Simulation summary

Compound; Space group; System; Theory; Remark; Result; observed
ZrNaAsO₅; C2/c, No. 15; -; DFT (r2SCAN); -; formation energy -2.45 eV/atom; -
1T-VSe2; P-3m1; -; hybrid DFT (HSE06); -; net magnetic moment μ 0.34 Bohr magnetons per atom; -
BiMgBaF; P4/nmm, No. 129; (001) in-plane biaxial strain of -1%; r2SCAN+D3(BJ); -; "E_strained − E_unstrained 1.171 meV atom⁻¹; average in-plane stress (tensile positive) -0.720 GPa"; -
ordered ZnSe₀.₈Te₀.₂; I4̄m2, No. 119; -; hybrid DFT (HSE06); -; calculated lowest direct band-gap energy E_dir 2.002 eV; -
ordered Cd₀.₂₅Zn₀.₇₅O; Amm2, No. 38; -; PBEsol+D3(BJ); -; average volume per atom 13.2 A^3/atom; -
Cd₂SiO₄; I4̄2d, No. 122; using the Zn₂SiO₄ cell parameters; DFT-PBEsol; -; calculated lowest direct band-gap energy E_dir 1.630 eV; -
HgV₃; Pm3̄n, No. 223; -; SevenNet-0 (machine-learned potential); -; formation energy 0.28 eV/atom; -
ZnCdMgTe₂Se; C2, No. 5; -; PBEsol+D3(BJ); -; average volume per atom 28.4 A^3/atom; -
Ti2W; I4/mmm; -3% biaxial strain in the (001) plane; DFT-PBEsol; -; "electronic density of states near the Fermi level (within about 0.2 eV) 1.623 states/eV per atom; mean magnitude of the group velocity on the Fermi surface 2.883 10⁵ m/s; E_strained − E_unstrained 21.43 meV atom⁻¹; average in-plane stress (tensile positive) -7.685 GPa"; -
AlNiCoNb; F4̄3m, No. 216; -; SevenNet-l3i5 (machine-learned potential); without LO-TO splitting; maximum zone-center phonon frequency (no LO-TO splitting) 240 cm^-1; -
FePt2Zn; P4/mmm; -; DFT-PBEsol; -; "elastic stiffness c12 106.6 GPa; elastic stiffness c13 176.6 GPa; elastic stiffness c33 282.8 GPa; elastic stiffness c44 107.9 GPa; largest single-site spin moment (m_max) 3.001 μ_B; Poisson's ratio (Voigt–Reuss–Hill average) 0.317"; -
tetragonal WCaO₄; -; -; DFT (r2SCAN); -; static dielectric constant ε0 10.3; static permittivity 10 (ceramic, microwave frequency, sintered 1150 C)
SrAuP; P-6m2; -; MS-PBEl; -; formation energy -0.93 eV/atom; -
Nb₄Ti; R3̄m, No. 166; -; HSE12; -; electronic density of states near the Fermi level (within about 0.2 eV) 0.914 states/eV per atom; -
AuZnRhSc; Pmmm, No. 47; -; DFT (r2SCAN); -; formation energy -0.67 eV/atom; -
K3P; P63/mmc; +3.6% biaxial strain in the (0001) plane, other dimensions held; DFT (r2SCAN); -; average in-plane stress (tensile positive) 1.271 GPa; -
Mo₂TaN₃; R32, No. 155; -; HSE12s; -; "longitudinal wave velocity of the polycrystalline aggregate 7.765 km/s; polycrystalline shear wave velocity 4.375 km/s; Debye temperature from elastic wave velocities 671.2 K"; -
MgTe; F4̄3m, No. 216; -; DFT-PBEsol; -; average volume per atom 33.4 A^3/atom; MgTe (P63mc): volume 32.42 Å³/atom (diffraction)
Sc₂HgSe₄; P4̄2m, No. 111; -; DFT (r2SCAN); -; average volume per atom 29.7 A^3/atom; -
CaZrCo2; P4/mmm; -; PET-OMat-S (machine-learned potential); -; "elastic stiffness c44 34.49 GPa; Poisson's ratio (Voigt–Reuss–Hill average) 0.284; longitudinal wave velocity of the polycrystalline aggregate 4.863 km/s; polycrystalline shear wave velocity 2.669 km/s; Debye temperature from elastic wave velocities 340.0 K"; -
PdPtSc₂; Fm3̄m, No. 225; -; SCAN; -; average volume per atom 17.4 A^3/atom; -
cubic BaFeO3; Pm-3m; +2.4% biaxial strain in the (111) plane, other dimensions held; DFT (r2SCAN); -; net magnetic moment μ 0.80 Bohr magnetons per atom; unstrained BaFeO3 (cubic perovskite, Pm-3m): saturation moment per atom 0.7 μB (powder, in a saturating field, magnetisation)
Ti2MoAl; Fm-3m; -; DFT (LDA); -; average volume per atom 15.1 A^3/atom; -
Be₂Si₂Bi₃Sb; C2, No. 5; -; DFT-PBEsol; -; min. optical phonon freq. at Γ (imag. as negative) 53.48 cm^-1; -
TeAsBr; P3m1, No. 156; using the TeAsCl cell parameters; rVV10; -; calculated lowest direct band-gap energy E_dir 0.643 eV; -
ordered InP₀.₄As₀.₆; I4̄m2, No. 119; using the In₅P₂Sb₃ cell parameters; DFT-PBEsol; without LO-TO splitting; maximum zone-center phonon frequency (no LO-TO splitting) 267 cm^-1; -
SrZn2O3; Immm; -; MS1; -; average volume per atom 12.6 A^3/atom; -
Cd₂Cs₂SSe₂; C2/m, No. 12; -; mBEEF; -; average volume per atom 35.0 A^3/atom; -
Ca2InCuP2; P-6m2; -; DFT-PBEsol; without LO-TO splitting; maximum zone-center phonon frequency (no LO-TO splitting) 354 cm^-1; -
ordered K₀.₈Li₀.₂I; R3̄m, No. 166; -; MACE-MPA-0 (machine-learned potential); -; formation energy -1.54 eV/atom; -
MnRb₂GeS₄; I4̄2m, No. 121; using the Rb₂MnSnS₄ cell parameters; DFT-PBEsol; -; net magnetic moment μ 0.00 Bohr magnetons per atom; -
K₃F₂Br; Immm, No. 71; -; r2SCAN+D3(BJ); -; static dielectric constant ε0 5.0; -